Calculated properties

crystal, space group, system, experimental value, functional, remark, result
Au, "Fm-3m, cubic", "(110) facet, 10.1 Å thick film", -, PBEsol+D3(BJ), -, density of states within about 0.2 eV of the Fermi level 0.234 states/eV per atom
SnHfCd4O8, "P2/m, monoclinic", -, -, PBE, doubtful, hole mass (harmonic mean over directions) 1.857 m_e
HfSSe, "P3m1, trigonal", "V_Hf^0, referenced to the elemental phases, 27 atoms per supercell, biaxial ε∥ = +1.5% in (0001)", -, PBE+D3(BJ), -, defect formation energy 7.10 eV
Ti2SiGe, Pmmm, "As substituting for Ge, 1 in 8", -, PBEsol, -, substitution energy -0.24 eV
alpha-NiS, "P6_3/mmc, hexagonal", "(11-20) facet, 5.1 Å thick film", -, LDA, -, surface energy 0.93 J/m2
Mo3ReS8, Pm, "sheet, 2 layers", -, PBE+D3(BJ), -, mean distance to the nearest neighbour 2.395 Å; height between the outermost atoms 9.220 Å; mean spacing of the layers 6.018 Å
GaPO4, "I-4, tetragonal", "(100) facet, 7.4 Å thick film", -, WC, -, ionization energy 8.59 eV
Ag3Mg, "I4/mmm, tetragonal", "(100) facet, 8.1 Å thick film", -, revPBE+D3(BJ), -, work function 3.92 eV
antiperovskite InLa3C, -, "V_C^0, periodic cell with 40 atoms", -, PBEsol, -, mean outward shift of the defect site's first shell of neighbours 0.119 Å; largest shift of a host atom 0.119 Å
graphite (C), "P6_3/mmc, hexagonal", "C_i^0, 36-atom supercell, referenced to the pure elements", -, rev-vdW-DF2, -, defect formation energy 7.15 eV
β-TaNO, "P2_1/c, monoclinic", -, volume 10.76 Å³/atom (diffraction), MACE-MPA-0 (machine-learned potential), -, volume 10.9 Å³/atom
ordered Zr0.5Ti0.5S3, "Pm, monoclinic", -, -, LDA, -, volume 18.4 Å³/atom
Ge2PBr, Pmn21, -, -, PBE, doubtful, mean electron mass 0.39 m_e
W6Nb, "C2/m, monoclinic", "(110) facet, 13.2 Å thick film", -, PBEsol, doubtful: it includes the strain energy of another functional's geometry, surface energy 3.91 J/m2
LiHg3, "P6_3/mmc, hexagonal", "(0001) facet, 4.8 Å thick film", -, r2SCAN, doubtful: it includes the strain energy of another functional's geometry, surface energy 0.47 J/m2
HfCaO2F2, "R3m, rhombohedral", "(11-20) facet, 5.5 Å thick film", -, LDA, -, mean distance to the nearest neighbour 2.038 Å; distance between the film's outermost nuclei 6.661 Å; shortest distance between two atoms 1.912 Å